{"compound": "monoclinic HfTa2SnSe8", "space_group": "P2/m", "method": "DFT-PBEsol", "density of states within about 0.4 eV of the Fermi energy [states/eV per atom]": 0.255}
{"compound": "MnFe3S4", "space_group": "P-42m", "method": "DFT-r2SCAN", "density of states within about 0.2 eV of the Fermi energy [states/eV per atom]": 0.600, "near-E_F spin polarization [%]": 12.90, "maximum atom-resolved spin moment [μB]": 3.531}
{"compound": "MnFe3Pd3Ni", "space_group": "Pmm2", "system": "+1.6% biaxial strain in the (001) plane", "method": "DFT-PBEsol", "remark": "doubtful: the average over energy may be far from the value at the Fermi level itself, and can even change the other way", "density of states within about 0.2 eV of the Fermi energy [states/eV per atom]": 0.703}
{"compound": "rhombohedral BeZnSeTe", "space_group": "R3m", "method": "WC", "formation energy per atom [eV per atom]": -0.54}
{"compound": "rock salt germanium telluride", "system": "at 8 GPa", "method": "DFT-r2SCAN", "average volume per atom [A^3/atom]": 23.6, "measured": "GeTe (Fm-3m) at ambient pressure: volume 26.81 Å³/atom (diffraction)"}
{"compound": "trigonal RbZnInCl6", "space_group": "P312", "method": "SevenNet-0 (machine-learned potential)", "c44 [GPa]": 5.04, "ν_H": 0.331, "polycrystalline longitudinal elastic wave velocity v_l [km s⁻¹]": 2.806, "polycrystalline transverse sound velocity [km s⁻¹]": 1.409, "Debye temperature derived from elastic moduli [K]": 150.2}
{"compound": "tetragonal AgInGa5", "space_group": "P4/mmm", "method": "DFT-r2SCAN", "unit-cell edge length a [angstrom]": 4.083, "c [angstrom]": 8.305, "mass density [g/cc]": 6.853, "average nearest-neighbor distance [angstrom]": 2.889}
{"compound": "monoclinic HfZr2Pd4As4", "space_group": "Pm", "system": "uniaxial [001] strain of +2.25%, laterally clamped", "method": "DFT-PBEsol", "energy difference ΔE with respect to the unstrained lattice [meV atom⁻¹]": 6.702, "uniaxial stress σ (positive in tension) [GPa]": 5.289}
{"compound": "tetragonal Sc2Sb4O8BrCl", "space_group": "I4/mmm", "method": "GW (G0W0 from HSE06)", "theoretical energy gap [eV]": 2.29}
{"compound": "hexagonal FeCo6Ge", "space_group": "P-6m2", "method": "PBEsol+SOC", "theoretical energy gap [eV]": 0.00}
{"compound": "trigonal Pb4ZnSe4Te", "space_group": "P3m1", "method": "PET-OMAD-S (machine-learned potential)", "Voigt–Reuss–Hill shear modulus [GPa]": 18.51, "Young's modulus (Voigt–Reuss–Hill average) [GPa]": 48.31, "ν_H": 0.305, "polycrystalline longitudinal elastic wave velocity v_l [km s⁻¹]": 2.933, "polycrystalline transverse sound velocity [km s⁻¹]": 1.553, "Debye temperature derived from elastic moduli [K]": 168.3}
{"compound": "21H-SiC", "space_group": "P3m1", "system": "+3% biaxial strain in the (0001) plane, other dimensions held", "method": "DFT-PBEsol", "ε(0)": 10.9, "measured": "unstrained SiC (α, P63mc): static permittivity 9.7 (298 K, DC)"}
{"compound": "orthorhombic MoTeSe", "space_group": "Pmn2_1", "method": "DFT (LDA)", "remark": "without LO-TO splitting", "highest-frequency Γ mode without LO–TO splitting [cm⁻¹]": 250}
{"compound": "TaP", "space_group": "I41md", "method": "DFT-PBEsol", "average volume per atom [A^3/atom]": 15.5}
{"compound": "rhombohedral Hg3BeS4", "space_group": "R3m", "method": "DFT (LDA)", "remark": "doubtful: it includes the strain energy of another functional's geometry", "formation energy per atom [eV per atom]": -0.36}
{"compound": "orthorhombic Mo6W5Ru", "space_group": "Immm", "method": "DFT-PBEsol", "average volume per atom [A^3/atom]": 15.4}
{"compound": "monoclinic Hg2AlBi5", "space_group": "Cm", "method": "DFT-PBEsol", "density of states within about 0.2 eV of the Fermi energy [states/eV per atom]": 0.425}
{"compound": "tetragonal CrRh2Ni9", "space_group": "P4/mmm", "method": "DFT-r2SCAN", "density of states within about 0.4 eV of the Fermi energy [states/eV per atom]": 1.153, "near-E_F spin polarization [%]": -36.50, "maximum atom-resolved spin moment [μB]": 2.767}
{"compound": "OsS2Cl12", "space_group": "C2/m", "system": "on the lattice of OsS2Br12", "method": "rVV10", "average nearest-neighbor distance [angstrom]": 2.220, "mean radius of the first coordination shell around the chlorine site [angstrom]": 2.232}
{"compound": "orthorhombic TiMoPtSi3", "space_group": "Amm2", "method": "DFT (LDA)", "density of states within about 0.2 eV of the Fermi energy [states/eV per atom]": 0.582}
{"compound": "monoclinic Zn8AlGa", "space_group": "C2/m", "system": "biaxial ε_∥ = -1%, (001) plane", "method": "HISS", "theoretical energy gap [eV]": 0.00}
{"compound": "rhombohedral Co2Pt3", "space_group": "R-3m", "method": "PET-OMat-S (machine-learned potential)", "c44 [GPa]": 48.03, "ν_H": 0.350, "polycrystalline longitudinal elastic wave velocity v_l [km s⁻¹]": 4.364, "polycrystalline transverse sound velocity [km s⁻¹]": 2.096, "Debye temperature derived from elastic moduli [K]": 291.1}
{"compound": "smithsonite (zinc carbonate)", "method": "vdW-DF2", "harmonic mean of the directional hole effective masses [m0]": 1.880}
{"compound": "monoclinic NaIn2GaI4", "space_group": "P2/m", "method": "DFT-PBEsol", "Voigt–Reuss–Hill shear modulus [GPa]": 7.91, "Young's modulus (Voigt–Reuss–Hill average) [GPa]": 20.77, "ν_H": 0.313, "polycrystalline longitudinal elastic wave velocity v_l [km s⁻¹]": 2.473, "polycrystalline transverse sound velocity [km s⁻¹]": 1.291}
{"compound": "rhombohedral Sc3Co4Hg", "space_group": "R-3m", "method": "MS1", "remark": "doubtful: it includes the strain energy of another functional's geometry", "formation energy per atom [eV per atom]": -0.21}
{"compound": "rhombohedral CSi5", "space_group": "R32", "system": "biaxial ε_∥ = -1%, (0001) plane", "method": "DFT-HSE06", "unit-cell edge length a [angstrom]": 6.103, "c [angstrom]": 17.63, "mass density [g/cc]": 2.670, "average nearest-neighbor distance [angstrom]": 2.018, "minimum first-shell coordination distance d_min of C [angstrom]": 1.722, "longest C–neighbour distance in the first coordination sphere [angstrom]": 1.722}
{"compound": "rhombohedral Cd3ZnS4", "space_group": "R-3m", "system": "at 4 GPa", "method": "GW (G0W0 from r2SCAN)", "theoretical energy gap [eV]": 1.08}
{"compound": "zinc-blende InSb", "space_group": "F-43m", "system": "-0.8% biaxial strain in the (110) plane", "method": "DFT-PBEsol", "energy difference ΔE with respect to the unstrained lattice [meV atom⁻¹]": 1.501, "mean in-plane stress σ_∥ (positive = tensile) [GPa]": -0.669}
{"compound": "Ta6WMo", "space_group": "I4/mmm", "system": "+1% biaxial strain in the (110) plane", "method": "EAM (force field)", "average volume per atom [A^3/atom]": 17.5}
{"compound": "TiPt3Ag2", "space_group": "Cmmm", "method": "rev-vdW-DF2", "theoretical energy gap [eV]": 0.00}
{"compound": "tetragonal Ru2NiGeSi2", "space_group": "P4/mmm", "method": "optB86b-vdW", "c33 [GPa]": 370.9, "c44 [GPa]": 66.06, "ν_H": 0.346, "polycrystalline longitudinal elastic wave velocity v_l [km s⁻¹]": 6.067, "polycrystalline transverse sound velocity [km s⁻¹]": 2.942, "Debye temperature derived from elastic moduli [K]": 422.7}
{"compound": "bromoform (CHBr3)", "space_group": "P6_3", "system": "at 1.5 GPa", "method": "r2SCAN+D3(BJ)", "average volume per atom [A^3/atom]": 21.3}